Calculated properties

With PET-OMAD-S (machine-learned potential), we obtain for the point defect Rh_Zn in ilmenite zinc metastannate (substitution level 1/8) a ΔE_sub of 2.72 eV.
With SOGGA11, we obtain for the point defect Ba_Cs (site 1 of 2) in RhCs3F6 [R-3] (substitution level 1/9) (remark: doubtful) a M_tot per cell of 1 Bohr magnetons and a maximum local spin moment of 0.394 Bohr magnetons.
Calculations on Mg2Y4MnCrB2 [I4/mmm] with r²SCAN yield a magnetization M of 0.47 μB/atom.
Calculations on the (010) surface of CdSnZnO3 [P21/m] (8.8 Å film) with PBEsol+U yield an EA of 4.37 eV.
Calculations on MoTiHfC2N [Imm2] with MACE-MPA-0 (machine-learned potential) yield a volume per atom of 10.9 Å^3/atom.
With HSE03, we obtain for the (110) surface of VPd2Zn [P4/mmm] (5.8 Å film) a WF of 4.50 eV.
With vdW-DF-cx, we obtain for the point defect S_O (next to 2 Al and 2 Ga) in Al2Ga3CuO8 [Imm2] (substitution level 1/16) (remark: doubtful: it includes the strain energy of another functional's geometry) a ΔE_sub of 3.50 eV.
With r²SCAN, we obtain for the point defect Zr_Ca in Pd6YCa [P4/mmm] (substitution level 1/4) an electronic density of states near the Fermi level (within about 0.4 eV) of 0.631 states/eV per atom.
Calculations on cristobalite-type germania [P4_12_12] with HSE yield an enthalpy of formation of -1.74 eV per atom. Experiment gives GeO2 (P3121) a formation enthalpy of -550 kJ/mol (298 K, thermochemical tables).
With r²SCAN, we obtain for the point defect Ge_Sb (site 3 of 3) in AlGa2AsSb2 [P2] (substitution level 1/8) a lattice parameter along the a axis of 5.933 Å, a length of lattice vector b of 5.945 Å, a c-axis length of 9.433 Å, an avg. dopant–NN distance (4 neighbors) of 2.448 Å and a ΔV/V (per-atom volumes) of -1.866 %.
With HISS, we obtain for the point defect Te_S (site 1 of 3) in Cu2ZnSnS4 (CZTS) [Pmn2_1] (substitution level 1/16) a computed highest occupied to lowest unoccupied eigenvalue gap of 1.502 eV.
Calculations on the point defect Pt_Ca in brownmillerite dicalcium aluminate (substitution level 1/8) with r²SCAN yield a computed largest spacing between adjacent energy levels near the Fermi level of 2.308 eV and a computed highest occupied to lowest unoccupied eigenvalue gap of 2.308 eV.
Calculations on Sn3ZrZn2O10 [Cm] with GGA-PBEsol (remark: doubtful) yield a harmonic average of the effective mass of holes over crystal directions of 1.617 m0.
With HISS, we obtain for the (010) surface of Sc4FeTe [C2/c] (12.1 Å film) a computed Eg of 0.00 eV.
With r2SCAN+D3(BJ), we obtain for a (11-20)-oriented surface of Zr4GeC2As [P-6m2] (5.0-Å-thick slab) a computed Eg of 0.00 eV.
Calculations on AlSc6N7 [R-3m] with PET-OMat-S (machine-learned potential) yield a polycrystalline shear modulus in the Voigt-Reuss-Hill approximation of 142.2 GPa, an isotropic Young's modulus in the Voigt–Reuss–Hill (VRH) scheme of 344.6 GPa, an elastic constant C11 of 398.4 GPa, an elastic constant C12 of 110.0 GPa, an elastic constant C13 of 86.61 GPa and an elastic constant C33 of 427.5 GPa.
Calculations on the (010) surface of Hg3ZnS4 [Cm] (10.1 Å film) with HSE yield an ionisation energy of 6.22 eV.
Calculations on a neutral Th vacancy in ThS2 [Fm-3m] (48-atom cell, S-rich) with N12 yield a formation energy E_f of 5.24 eV.
With OFR2, we obtain for a neutral Mn vacancy in KMnCl3 [I4/mcm] (30-atom cell, from the pure elements) (remark: doubtful: it includes the strain energy of another functional's geometry) a formation energy E_f of 2.12 eV.
With GGA-PBEsol, we obtain for a (100)-oriented surface of InIr2Ca2 [P4/mbm] (6.9-Å-thick slab) a computed Eg of 0.00 eV.
Calculations on the point defect Va_Fe^{0} in Fe3VTa2 [P6_3/mmc] (supercell of 36 atoms) with GGA-PBEsol (remark: doubtful) yield an electronic density of states near the Fermi level (within about 0.4 eV) of 1.257 states/eV per atom, a spin polarization around the Fermi energy of -4.33 %, a M_tot per cell of 6.529 Bohr magnetons and a maximum local spin moment of 1.206 Bohr magnetons.
Calculations on a (100)-oriented surface of Nb2Zr3N5 [C2/m] (18.4-Å-thick slab) with vdW-DF-C09 yield a WF of 4.25 eV.
With r2SCAN+D3(BJ)-ATM, we obtain for a (11-20)-oriented surface of Sc2AsS [R-3m] (9.3-Å-thick slab) an E_surf of 1.44 J/m^2.
Calculations on a neutral C interstitial in Ti4SbN2S [P-6m2] (32-atom cell, from the pure elements) with vdW-DF3-opt1 (remark: doubtful: it includes the strain energy of another functional's geometry) yield a formation energy E_f of 3.37 eV.